Simulation summary

| Compound | Space group | Theory | Remark | Result | lab value |
|---|---|---|---|---|---|
| NiAs-type VTe | - | r²SCAN+rVV10 | - | density 6.57 g/cm³; energy above competing phases -73 meV/atom; cohesive energy 4.35 eV/atom | - |
| Bi₂In₂Te₃Se₂ | R3̄m, No. 166 | r²SCAN+rVV10 | - | formation energy -0.41 eV/atom | - |
| NaAg(NO₃)₂ | R3̄, No. 148 | r²SCAN+rVV10 | - | formation energy -0.69 eV/atom | - |
| ZnInPS | Pmn2₁, No. 31 | a calculation of effective masses (r²SCAN on HSE06's structure, without spin-orbit coupling) | or more | hole mass in the heaviest direction 50 mₑ | - |
| 1T'-TaTe₂ | C2/m, No. 12 | r²SCAN, from the Fermi surface | - | mean plasma frequency 2.35 eV | plasma energy 2.83 eV (in the basal plane, 300 K, ab-plane reflectance) |
| ordered Ba₀.₅Sr₁.₅Pt | P4̄m2, No. 115 | r²SCAN+rVV10 | - | magnetic moment 0.00 μB/atom | - |
| LaIr₃B₂ | P6/mmm, No. 191 | linear response in PBEsol | - | electron-phonon coupling λ 0.71 | - |
| Sr6Si2NH | C2/m | r2SCAN meta-GGA | - | formation energy -0.59 eV/atom | - |
| Li₃Ge₂Cl₇ | P1, No. 1 | PBEsol, of the electrons alone, at long wavelengths | - | refractive index 2.018; birefringence 0.138 | - |
| Li₇Mg₄N₅ | R3m, No. 160 | r2SCAN meta-GGA | - | quadrupole resonance frequency of ⁷Li 0.381 MHz; quadrupole coupling of ⁷Li 0.761 MHz | - |
| TlSnS | P3̄m1, No. 164 | r²SCAN with spin-orbit coupling | - | inversion energy by r2SCAN (negative if inverted) -0.04 eV | - |
| CsCl-type LaIn | - | r2SCAN meta-GGA | - | phonon-limited resistivity at 300 K along the best direction in r2SCAN 45.89 μΩ cm | - |